DFT results

| Compound | Space group | Case | Theory | Remark | Result | experiment |
|---|---|---|---|---|---|---|
| Ag2SnSiTe4 | C2 | - | GGA-PBEsol | - | energy relative to the Fmm2 order 54.83 meV/atom | - |
| CdGa$_4$Sb$_4$Se | R3m | under biaxial strain of +0.8% in the (0001) plane | HSE | - | volume 29.3 Å³ per atom | - |
| Ge$_2$Si$_3$ | Imma | - | LAK | doubtful: it includes the strain energy of another functional's geometry | formation energy 0.03 eV per atom | - |
| CS2 | Cmce | at 2 GPa | HSE06+D3 | - | computed smallest direct gap 3.595 eV; median energy of the optical transitions 5.185 eV | - |
| orthorhombic lanthanum cuprate | - | uniaxial strain ∥ [010]: +1.5% | GGA-PBEsol | - | volume 13.4 Å³ per atom | unstrained La2CuO4 (Cmce): volume 13.63 Å³/atom (diffraction) |
| gold monosulfide (AuS) | C2/m | - | LDA | doubtful: it relaxed to a cell whose proportions differ from the given one's by over 8% | computed band gap 0.00 eV | - |
| Mo$_3$Pt$_4$Co | Cmm2 | - | OFR2 | - | volume 14.6 Å³ per atom | - |
| InGa$_6$P$_4$Sb$_3$ | Cm | - | r²SCAN | - | mean distance from the P site to its 4 nearest neighbours 2.430 Å | - |
| KNa$_2$YCl$_6$ | R3 | under biaxial strain of -1.5% in the (0001) plane | HSE06+BSE | - | binding energy of the lowest direct exciton 2.114 eV; energy of the lowest bright exciton 5.014 eV; refractive index at 589 nm with excitons 1.754 | - |
| CaRuCuSi$_2$ | F222 | ordered I$\bar{4}$m2 structure | r2SCAN+SOC | - | density of states within about 0.4 eV of the Fermi level 0.512 states/eV per atom | - |
| IrCo$_3$ | Pm$\bar{3}$m | - | GGA-PBEsol | doubtful | density of states within about 0.2 eV of the Fermi level 1.384 states/eV per atom; spin polarisation near the Fermi level -32.59 % | - |
| VMn$_3$ | Pm$\bar{3}$m | - | GGA-PBEsol | - | formation energy 0.04 eV per atom | - |
| CuAgSbO$_3$ | Pc | under an applied pressure of 5 GPa | r2SCAN+D3(BJ) | doubtful | hole mass (harmonic mean over directions) 2.497 m_e | - |
| Ta$_2$TiGe$_3$C$_6$ | P3m1 | - | HISS | - | density of states within about 0.4 eV of the Fermi level 0.229 states/eV per atom | - |
| Hg$_6$S$_4$SeTe | P3m1 | uniaxial strain ∥ [11$\bar{2}$0]: -1% | r²SCAN | - | mean transverse strain 0.382 % | - |
| ZrAlNi$_6$ | P4/mmm | - | MACE-MPA-0 (machine-learned potential) | - | shear modulus (Hill average) 79.05 GPa; Young's modulus (Hill average) 206.1 GPa; elastic constant C11 287.9 GPa; elastic constant C12 93.31 GPa; elastic constant C13 139.7 GPa; elastic constant C33 250.4 GPa | - |
| MoTi$_3$S$_4$Se$_4$ | P3m1 | - | PET-OMat-S (machine-learned potential) | doubtful: it includes the strain energy of another functional's geometry | formation energy -0.99 eV per atom | - |
| BaPt$_2$B$_2$ | I4/mmm | - | HSE | - | computed band gap 0.00 eV | - |
| Ge3S5Se | R3 | - | r2SCAN+rVV10 | - | formation energy -0.32 eV per atom | - |
| RuCuAl | Imma | - | PET-OMat-S (machine-learned potential) | without LO-TO splitting | highest zone-center phonon frequency 540 cm⁻¹ | - |
| beta-tetrathiafulvalene (C$_6$H$_4$S$_4$) | - | under an applied pressure of 1 GPa | r2SCAN+D3(BJ) | - | lattice constant a 7.577 Å; lattice constant b 8.202 Å; lattice constant c 12.43 Å; density 1.835 g/cm³; mean distance to the nearest neighbour 1.306 Å; shortest distance from C to its first shell of neighbours 1.078 Å | C6H4S4 (P-1): a = 8.31, b = 12.78, c = 7.958 Å (100 K, X-ray diffraction, on the paper's own axes) |
| HfZrTiO6 | I4mm | - | GGA-PBEsol | - | computed smallest direct gap 1.471 eV | - |
| Ti5Cu3Ru2 | P3m1 | - | r²SCAN | - | volume 14.9 Å³ per atom | - |
| La$_2$YO$_2$ | I4/mmm | - | PET-OMat-S (machine-learned potential) | - | shear modulus (Hill average) 21.94 GPa; Young's modulus (Hill average) 53.55 GPa; elastic constant C11 80.28 GPa; elastic constant C12 20.04 GPa; elastic constant C13 16.35 GPa; elastic constant C33 39.15 GPa | - |